Cu6Ni, (001) slab, t_film ≈ 8 Å, surface ∥ parent {311}_cubic, outermost Cu → Au
functional: r2SCAN
work function: 5.01 eV

ordered Hf0.5Ti0.5Si2(110) (F222, #22), 8.5 Å thick
functional: PBEsol
remark: doubtful: it includes the strain energy of another functional's geometry
surface energy: 2.46 J/m2

Zn2PI, Si substitutional on P in a sheet, 1 out of 9
functional: PBE
calculated widest gap near the Fermi level: 0.997 eV
calculated gap between filled and empty levels: 0.000 eV

Al2GaN3 (Cmc2_1, #36), Pb substitutional on Ga, 1 out of 4
functional: mBJ
calculated widest gap near the Fermi level: 2.229 eV
calculated gap between filled and empty levels: 0.000 eV
observed: Al2GaN3 (alloy, P63mc): band gap = 4.87 eV (film, optical transmittance and reflectance)

ordered Ta0.5Nb0.5C (R-3m, #166), W substitutional on Nb, 1 out of 7
functional: PBE
substitution energy: 1.65 eV

carbon(110) (Fd-3m, #227), hydrogen-terminated film, 20.1 Å thick
functional: HSE06@PBE
electron affinity: 0.83 eV

WSTe (P-3m1, #164), atomically thin sheet, 5 layers thick
functional: r2SCAN
remark: doubtful
ionization potential: 5.15 eV

NbTiO4(100) (Cmmm, #65), 13.2 Å thick
functional: vdW-DF
work function: 4.88 eV

PbSiC2 (P6_3mc, #186)
functional: PBE
formation energy: 0.84 eV/atom

TeSe11 (C2, #5)
functional: PBE+D3(BJ)
longitudinal speed of sound in a polycrystal: 3.146 km/s
transverse speed of sound in a polycrystal: 1.864 km/s
elastic Debye temperature: 210.2 K

FeB-type manganese monoboride(001), 6.2 Å thick
functional: PBE
mean distance to the nearest neighbour: 1.923 Å
distance between the film's outermost nuclei: 4.976 Å
shortest distance between two atoms: 1.703 Å

ordered Ge0.625Si0.375 (Cm, #8), neutral Si-on-Ge antisite (site 4 of 10), 32-atom simulation cell, Ge-rich chemical potentials
functional: BLYP
remark: doubtful: it includes the strain energy of another functional's geometry
formation energy: -0.24 eV

boron nitride (P-6m2, #187), atomically thin sheet, 2 layers thick
functional: HSE06
remark: doubtful
ionization potential: 6.65 eV

Ru2YSi2 (I4/mmm, #139), Ce substitutional on Y, 1 out of 5
functional: r2SCAN
lattice constant a: 4.170 Å
lattice constant c: 9.560 Å
mean distance from the doped site to its 18 nearest neighbours: 3.228 Å
change in volume per atom: 0.413 %

In2CS(11-20) (R3m, #160), 11.5 Å thick
functional: PBE
mean distance to the nearest neighbour: 2.272 Å
distance between the film's outermost nuclei: 10.05 Å
shortest distance between two atoms: 2.123 Å

Co3Ti, (111) slab, ≈8 Å thick, Co → Pt substitution at the outermost Co sites
functional: PBEsol
density of states within about 0.2 eV of the Fermi level: 0.890 states/eV per atom
spin polarisation near the Fermi level: -42.61 %
largest spin moment on one atom: 1.065 μB

ordered Cd0.5Hg0.5Se(11-20) (P3m1, #156), 6.6 Å thick
functional: r²SCAN+D4
ionization potential: 5.95 eV

Na2S (Fm-3m), (110) surface, 11.3 Å film
functional: PBE+D3(BJ)
remark: doubtful: it includes the strain energy of another functional's geometry
surface energy: 0.61 J/m2

Zr3Ti10Mo2N15 (P1), close pair
functional: r2SCAN
density of states within about 0.4 eV of the Fermi level: 0.377 states/eV per atom

PdPtSi2 (Pmn2_1, #31)
functional: MACE-MPA-0 (machine-learned potential)
remark: without LO-TO splitting
highest zone-center phonon: 349 cm-1

TaCrN2(010) (Cm, #8), 6.2 Å thick
functional: PBEsol
remark: not the ground state
work function: 3.67 eV

TlSe-type indium(II) telluride, Pb substitutional on In (4-fold site), 1 out of 16
functional: PBE
remark: doubtful
substitution energy: 0.65 eV

NaRbH2O2 (Pm, #6)
functional: PBEsol
calculated band gap: 2.39 eV

ordered Hf0.5Ti0.5O2(100) (I-4m2, #119), 5.9 Å thick
functional: WC
surface energy: 0.91 J/m2